cubic ErNbRuOs in F4̄3m | r2SCAN | volume: 17 Å³ per atom
Ca3Ag4I10 in P-1 | r2SCAN | volume: 39 Å³ per atom
rhombohedral Ti₃Sn₂O₈ in R3̄m | r2SCAN | volume: 16 Å³ per atom
tetragonal lead fluorosilicate in P4₂/mcm | r2SCAN+rVV10 | volume: 13 Å³ per atom
monoclinic BaBiScHfS₆ in Pc | HSEsol | volume: 23 Å³ per atom
Ti3TaN4 in Pm-3m | PBEsol | volume: 10 Å³ per atom
Cs2RbVTe4 in Pnma | r2SCAN+rVV10 | volume: 43 Å³ per atom
BaCaCd2Sn2P4 in R3m | r2SCAN | volume: 25 Å³ per atom
trigonal LiYCd₂Te₄ in P3m1 | r2SCAN+rVV10 | volume: 33 Å³ per atom
LaHTe in P-6m2 | r2SCAN | volume: 23 Å³ per atom
ZnSiO3 in Pbcn | r2SCAN | volume: 11 Å³ per atom [measured: ZnSiO3 (C2/c): volume = 11.05 Å³/atom (diffraction)]
tetragonal BaAu₂S₂ in I4₁/amd | r2SCAN+rVV10 | volume: 26 Å³ per atom [measured: volume = 26.10 Å³/atom (293 K, diffraction)]